Calculated properties

DFT-PBEsol predicts that GaB3P4 (space group Cm) has a volume per atom of 13.5 Å^3/atom.
DFT-r2SCAN gives RhB2 (space group Pmmn) a ΔH_f of -0.11 eV atom⁻¹.
DFT (LDA) gives Mg2HgZnS4 (space group P3m1) a volume per atom of 21.8 Å^3/atom.
HSEsol gives ScZn2 (space group P-62m) a calculated energy gap of 0.00 eV.
rMGGAC predicts that Mg3HgTe4 (space group P-43m) (at 4 GPa) has a calculated minimum direct band gap of 2.413 eV.
DFT-PBEsol gives CdZn3SeTe3 (space group Pmm2) an electron effective mass of 0.08 m_0.
TM predicts that B19 titanium nickelide (space group Pmma) has an average DOS within approximately ±0.4 eV of the Fermi level of 1.082 states/eV per atom.
r²SCAN+D3(BJ)-ATM gives La3BiO3 (space group C2/m) a ΔH_f of -3.05 eV atom⁻¹.
DFT-PBEsol predicts that TiIrRhPt (space group Pmmm) (+3% uniaxial strain along [100], other dimensions held) (remark: without LO-TO splitting) has a highest Γ-point phonon frequency of 211 1/cm.
optB88-vdW gives 3R-WS2 (space group R3m) (-0.8% uniaxial strain along [1-100]) a calculated minimum direct band gap of 1.889 eV. When unstrained WS2 (3R, R3m) is measured, the smallest direct gap is 2.06 eV (77 K, A exciton transition energy, exciton binding not added).
rMS-RPBEl predicts that KNaTeCl6 (space group P312) has a volume per atom of 36.1 Å^3/atom.
DFT-PBEsol gives BaLaPd2Ga2 (space group P-3m1) an average DOS within approximately ±0.2 eV of the Fermi level of 0.706 states/eV per atom, a free-carrier plasma energy averaged over all directions of 4.110 eV, a basal-plane Drude plasma energy ħω_p of 4.699 eV, an orientation-averaged ρλ product of 16.68 10⁻¹⁶ Ω m², a basal-plane resistivity scaling figure of merit (ρ_0λ) of 13.13 10⁻¹⁶ Ω m² and a ρ_0λ along c of 36.39 10⁻¹⁶ Ω m².
DFT-r2SCAN predicts that In2SiS (space group R-3m) has a lowest optical phonon frequency at Γ (imaginary shown as negative) of 76.66 1/cm.
v2-sregTM gives Ba2Bi2O2S3 (space group C2/m) (biaxial ε_∥ = -0.75%, (100) plane) a calculated energy gap of 1.84 eV.
DFT-PBEsol predicts that GaAl6P4As3 (space group R3m) (biaxial ε_∥ = +1%, (11-20) plane) has a unit cell dimension a of 3.950 Å, a c lattice constant of 68.02 Å, a calculated density of 3.171 g/cm3, a nearest-neighbor distance averaged over all atoms of 2.399 Å, a shortest center-to-vertex distance in the Al coordination polyhedron of 2.382 Å and a d_max from Al to its first coordination shell of 2.472 Å.
DFT-HSE06 predicts that BaMg2O3 (space group Immm) (biaxial ε_∥ = +1.6%, (100) plane) has a calculated minimum direct band gap of 4.819 eV.
DFT-r2SCAN predicts that CaCu4P2 (space group R-3m) (with the lattice vectors of CaCu4As2) has an average DOS within approximately ±0.2 eV of the Fermi level of 0.155 states/eV per atom.
DFT-r2SCAN gives NbTiB4 (space group P6/mmm) a calculated density of 5.747 g/cm3, a nearest-neighbor distance averaged over all atoms of 1.982 Å, a unit cell dimension a of 3.064 Å, a c lattice constant of 6.539 Å and an average distance from the Nb site to its 12 nearest neighbors of 2.446 Å.
DFT-r2SCAN gives AlN (aluminium nitride) (space group Fm-3m) (remark: without LO-TO splitting) a highest Γ-point phonon frequency of 475 1/cm. Experiment gives AlN (F-43m) a highest zone-centre phonon of 646 cm⁻¹ (film, infrared spectroscopic ellipsometry).
DFT-PBEsol predicts that YGe3 (space group Pm-3m) has a calculated density of 6.604 g/cm3, a nearest-neighbor distance averaged over all atoms of 3.010 Å, a unit cell dimension a of 4.257 Å and an average distance from the Ge site to its 12 nearest neighbors of 3.010 Å.
WC gives Cu3AuZn4 (space group P4/mmm) an average DOS within approximately ±0.2 eV of the Fermi level of 0.253 states/eV per atom.
DFT-PBEsol predicts that Be2CdZnSe4 (space group P3m1) has a lowest optical phonon frequency at Γ (imaginary shown as negative) of 33.00 1/cm.
vdW-DF-C09 predicts that La2CuNi2 (space group Immm) has a volume per atom of 18.6 Å^3/atom.
HISS predicts that La2Ti2GeO9 (space group C2/m) (remark: doubtful) has a hole eff. mass (directional harmonic avg.) of 2.704 m_0.
HSEsol predicts that FePt2 (space group C2/m) has an average DOS within approximately ±0.4 eV of the Fermi level of 0.419 states/eV per atom, a near-E_F spin polarization of -28.69 % and a max. atomic spin moment m_s of 3.509 Bohr magnetons.
OFR2 gives In3Sb2 (space group P-3m1) (remark: doubtful: it includes the strain energy of another functional's geometry) a ΔH_f of -0.02 eV atom⁻¹.
RPA@r²SCAN gives Ni2AuPb (space group P4/mmm) a ΔH_f of 0.12 eV atom⁻¹.
DFT-PBEsol gives KC4N3 (potassium tricyanomethide) (space group P-1) a volume per atom of 18.6 Å^3/atom.
DFT-r2SCAN gives AuCu4InSn2 (space group Pmm2) a volume per atom of 18.1 Å^3/atom.
N12 gives CuAuIn2Te4 (space group I-4) a ΔH_f of -0.20 eV atom⁻¹.
DFT-HSE06 predicts that KAgAl2S4 (space group I-42m) has a volume per atom of 23.6 Å^3/atom.
DFT-r2SCAN gives MgSnPbTe3 (space group Imm2) an electron effective mass of 0.23 m_0.